Zr3AlO in Pm-3m, no. 221
functional: r2SCAN+rVV10
average volume per atom: 17.4 Å^3/atom

CsCl-type TiCo
functional: r2SCAN+rVV10
average volume per atom: 13.2 Å^3/atom

AgTa2Te4 in C2/m, no. 12
functional: r²SCAN
average volume per atom: 25.7 Å^3/atom

Cu2TiGa in Fm-3m, no. 225
functional: r²SCAN
average volume per atom: 13.2 Å^3/atom

yttrium fluoride in Immm, no. 71
functional: r²SCAN
average volume per atom: 14.9 Å^3/atom
experiment: YF3 (Pnma): volume = 11.96 Å³/atom (diffraction)

Zn2V4O9 in C2/c, no. 15
functional: r2SCAN+U+rVV10
average volume per atom: 10.1 Å^3/atom

MoRh2 in Pnma
functional: r²SCAN
average volume per atom: 14.2 Å^3/atom

barium monosilicide in Cmcm, no. 63
functional: r2SCAN+rVV10
average volume per atom: 31.1 Å^3/atom
experiment: volume = 30.97 Å³/atom (diffraction)

MnNi4 in Cmmm, no. 65
functional: revTPSS
average volume per atom: 10.8 Å^3/atom

zircon-type lutetium orthovanadate
functional: r2SCAN+rVV10
average volume per atom: 12.6 Å^3/atom
experiment: volume = 12.80 Å³/atom (298 K, diffraction)

K3Mg2F7 in I4/mmm, no. 139
functional: r2SCAN+rVV10
average volume per atom: 13.6 Å^3/atom

SrCuF4 in I4/mcm, no. 140
functional: r²SCAN
average volume per atom: 14.1 Å^3/atom
experiment: volume = 14.16 Å³/atom (diffraction)